Computed values

CoNi2GeAl2 (space group P4mm), +1.2% uniaxial strain along [110]
functional: PET-OMat-S (machine-learned potential)
mean atomic volume: 12.2 A^3/atom

trigonal Sn<sub>2</sub>HgSeTe<sub>2</sub> (space group P3m1)
functional: DFT (PBE)
D<sub>calc</sub>: 7.161 g/cc
average nearest-neighbour interatomic distance: 3.064 Å
lattice constant a: 4.408 Å
length of lattice vector c: 10.64 Å
⟨d⟩ from the Hg site to its 6 NNs: 3.069 Å

monoclinic Cr-Au-Tl-Pb compound Cr<sub>2</sub>Au<sub>3</sub>TlPb<sub>10</sub> (space group C2)
functional: DFT (PBE)
lattice constant a: 12.35 Å
cell parameter along the b axis: 13.33 Å
length of lattice vector c: 5.756 Å
∠(a, c) of the conventional cell: 111.8 °

hexagonal Ca-Pt compound CaPt<sub>5</sub> (space group P6/mmm), under biaxial strain of -1% in the (11-20) plane
functional: DFT-LDA
density of states N(E) averaged over approximately E<sub>F</sub> ± 0.2 eV: 0.559 states/eV per atom

zinc-blende CdTe (space group F-43m), under biaxial strain of +2% in the (111) plane
functional: PBEsol+D3
mean atomic volume: 33.5 A^3/atom
observed: unstrained CdTe (F-43m): volume = 34.01 Å³/atom (diffraction)

monoclinic Co<sub>4</sub>GeSi<sub>3</sub> (space group P2<sub>1</sub>), pressure: 10 GPa
functional: r2SCAN meta-GGA
mean atomic volume: 10.5 A^3/atom

orthorhombic tungsten molybdenum nitride (WMoN<sub>2</sub>) (space group Imm2), uniaxial strain ∥ [010]: -2.4%
functional: DFT (PBEsol)
theoretical energy gap: 0.00 eV

hexagonal V-Pb compound V<sub>3</sub>Pb (space group P6<sub>3</sub>/mmc), under biaxial strain of +0.5% in the (0001) plane
functional: DFT (PBEsol)
density of states N(E) averaged over approximately E<sub>F</sub> ± 0.2 eV: 1.328 states/eV per atom
elastic strain energy: 0.462 meV per atom
mean in-plane normal stress in the tension-positive convention: 1.108 GPa

monoclinic CuSbBr<sub>2</sub>I<sub>2</sub> (space group P2/m), pressure: 1.5 GPa
functional: PBE+D3(BJ)
remark: doubtful: the gap is so narrow that the bands may be inverted
hole conductivity effective mass (directional harmonic mean): 0.820 mₑ

rhombohedral Tl<sub>3</sub>AsSe<sub>3</sub> (space group R3m)
functional: r2SCAN meta-GGA
mean atomic volume: 30.1 A^3/atom
observed: volume = 28.50 Å³/atom (diffraction)

orthorhombic InB<sub>2</sub>Sb<sub>3</sub> (space group Imm2)
functional: DFT (PBE)
mean atomic volume: 23.0 A^3/atom

tetragonal Mn2Sb (space group P4/nmm), -2.4% biaxial strain in the (001) plane, other dimensions held
functional: DFT-LDA
density of states N(E) averaged over approximately E<sub>F</sub> ± 0.4 eV: 0.941 states/eV per atom
highest spin magnetic moment among all atomic sites: 2.813 μ_B
observed: unstrained Mn2Sb (Cu2Sb type, P4/nmm): ordered moment = 2.13 μB (for Mn, site M(I))

rhombohedral bismuth iron oxide (BiFeO<sub>3</sub>) (space group R3m)
functional: DFT (PBEsol)
density of states N(E) averaged over approximately E<sub>F</sub> ± 0.2 eV: 0.558 states/eV per atom
spin polarization near the Fermi level: -59.48 %
highest spin magnetic moment among all atomic sites: 2.842 μ_B
observed: BiFeO3 (R3c): ordered moment = 3.9 μB (for Fe, give or take 0.2, including the spin that spreads onto neighbouring oxygen, at 5 K, by inelastic neutron scattering, on a single crystal)

α-AuO<sub>2</sub>F<sub>6</sub>
functional: r2SCAN+D3(BJ)
remark: doubtful: two programs disagree under rev-vdW-DF2
mean atomic volume: 12.5 A^3/atom
observed: volume = 13.06 Å³/atom (diffraction)

LaLuO3 (space group P3m1), +2% biaxial strain in the (0001) plane, other dimensions held
functional: DFT (PBEsol)
total (electronic + ionic) dielectric constant: 25.0
observed: unstrained LaLuO3 (perovskite, Pnma): static permittivity = 22 (single crystal)

hexagonal molybdenum nitride (MoN) (space group P6<sub>3</sub>/mmc), using the NbN cell parameters
functional: DFT (PBE)
average nearest-neighbour interatomic distance: 2.214 Å
⟨d⟩ from the Mo site to its 6 NNs: 2.214 Å

tetragonal cobalt aluminum carbide (Co<sub>6</sub>Al<sub>2</sub>C) (space group P4/mmm)
functional: r2SCAN meta-GGA
remark: doubtful: it includes the strain energy of another functional's geometry
ΔH<sub>f</sub>: -0.13 eV per atom

GeSnO3 (space group Pm-3m)
functional: DFT (PBEsol)
ΔH<sub>f</sub>: -1.07 eV per atom

CoWS2Br2, sheet
functional: DFT (PBE)
density of states N(E) averaged over approximately E<sub>F</sub> ± 0.2 eV: 0.630 states/eV per atom
spin polarization near the Fermi level: 34.48 %
highest spin magnetic moment among all atomic sites: 0.548 μ_B

trigonal lanthanum scandium aluminum oxide (LaScAl<sub>2</sub>O<sub>6</sub>) (space group P-3m1)
functional: SevenNet-0 (machine-learned potential)
ΔH<sub>f</sub>: -3.15 eV per atom

orthorhombic Cs<sub>2</sub>SiP<sub>2</sub> (space group Ibam), uniaxial strain ∥ [010]: -1.5%
functional: DFT (PBEsol)
distance from Si to its farthest first-shell neighbor: 2.279 Å
⟨ε<sub>⊥</sub>⟩: 0.331 %

monoclinic lithium tantalum niobium oxide (Li<sub>2</sub>TaNbO<sub>6</sub>) (space group C2), uniaxial strain ∥ [001]: +1%
functional: DFT (PBE)
theoretical lowest direct bandgap: 3.882 eV

NbMo (space group Cmmm)
functional: DFT (PBEsol)
ΔH<sub>f</sub>: -0.08 eV per atom

rhombohedral titanium tantalum carbide (TiTaC<sub>2</sub>) (space group R-3m), uniaxial strain ∥ [1-100]: -0.8%
functional: DFT (PBEsol)
lattice constant a: 3.082 Å
length of lattice vector c: 30.29 Å
D<sub>calc</sub>: 10.07 g/cc
average nearest-neighbour interatomic distance: 2.173 Å
shortest bond length from Ta to its first coordination sphere: 2.186 Å
distance from Ta to its farthest first-shell neighbor: 2.214 Å